SevenNet-l3i5 (machine-learned potential) run on VMn3Te8, Ga_{Mn} in a sheet, 1 out of 9 finished: substitution energy = 0.10 eV
vdW-DF-cx run on MgGa2GeN4 (I-42m) finished: calculated band gap = 2.17 eV
r²SCAN run on CsCl-type RhIn (Pm-3m), Nb_{Rh}, 1 out of 16 finished: lattice constant a = 3.217 Å, mean distance from the doped site to its 8 nearest neighbours = 2.835 Å, change in volume per atom = 1.204 %
r²SCAN run on Zn3Mo2O9 (P21/m), As_{Mo} (site 2 of 2), 1 out of 4 finished: substitution energy = 4.75 eV
r²SCAN+D3(BJ) run on RbGaPH (P3m1) finished: hole mass (harmonic mean over directions) = 1.053 m_e
HSE run on BaRhIrSn2 (100) surface (P4/nmm), 9.2 Å thin film finished: work function = 3.56 eV
r²SCAN+SOC run on ScAgGe (P-6m2), (11-20) surface, 8.6 Å film (remark: doubtful: it includes the strain energy of another functional's geometry) finished: surface energy = 1.33 J/m²
evGW0@PBEsol run on SrTe (P63/mmc) finished: calculated band gap = 3.04 eV [measured: SrTe (Fm-3m): smallest direct gap 3.6 eV (optical spectroscopy)]
r²SCAN+rVV10 run on PdNi4Cu4 (100) surface (I4/mmm), 7.6 Å thin film finished: density of states within about 0.2 eV of the Fermi level = 0.742 states/eV per atom, spin polarisation near the Fermi level = -60.54 %, largest spin moment on one atom = 0.852 μB
MS-B86bl run on Hf2ZnC (11-20) surface (R-3m), 9.7 Å thin film (remark: doubtful: it includes the strain energy of another functional's geometry) finished: surface energy = 2.29 J/m²
PET-OMat-S (machine-learned potential) run on Hf8Si (I4/mmm) finished: lowest optical phonon at the zone centre (negative if imaginary) = 68.94 cm⁻¹
MACE-MPA-0 (machine-learned potential) run on Cr4SnS8 (F-43m), (001) surface, 10.0 Å film finished: surface energy = 0.27 J/m²
HISS run on V4Rh (001) surface (C2/m), 15.7 Å thin film finished: density of states within about 0.2 eV of the Fermi level = 0.580 states/eV per atom
HSE run on Na4MoN2SO (P1) finished: calculated band gap = 3.26 eV
HSE run on AgNi2GaF8 (Cmmm), (010) surface, 10.1 Å film finished: surface energy = 0.26 J/m²
vdW-DF run on cubic perovskite BaNbO3, Mo_{Nb}, 1 out of 8 finished: density of states within about 0.4 eV of the Fermi level = 0.263 states/eV per atom, largest spin moment on one atom = 1.235 μB
r²SCAN run on Hf3Co7Ni2 (C2/m), Ru_{Ni}, 1 out of 6 (remark: doubtful: two programs disagree under PBEsol) finished: net spin moment of the cell = 27.31 μB, largest spin moment on one atom = 1.597 μB
GGA-PBEsol run on NbV2Ga2 (001) surface (C2/m), 4.8 Å thin film finished: work function = 3.57 eV
r²SCAN+D3(BJ) run on Sb2AsS2 (C2/m), Ca_{Sb} (3-fold site), 1 out of 12 finished: lattice constant a = 10.69 Å, lattice constant b = 3.931 Å, lattice constant c = 12.33 Å, mean distance from the doped site to its 3 nearest neighbours = 2.943 Å, change in volume per atom = -1.092 %
vdW-DF run on K2RuBr6 (C2/m) (remark: doubtful: it includes the strain energy of another functional's geometry) finished: formation energy = -1.29 eV per atom
WC run on LaY2AlC (P2/m), Zr substituting for La, 1 in 6 (remark: doubtful: it includes the strain energy of another functional's geometry) finished: substitution energy = -0.72 eV
optB88-vdW run on Pb2CdSn3S6 (P-1), Sn_{i}×, calculated in a cell of 36 atoms finished: calculated gap between filled and empty levels = 0.082 eV
r²SCAN run on YScZnIn (110) surface (F-43m), 5.0 Å thin film finished: work function = 3.49 eV
r²SCAN+rVV10 run on WCr (Imma), (001) surface, 8.5 Å film finished: surface energy = 3.76 J/m²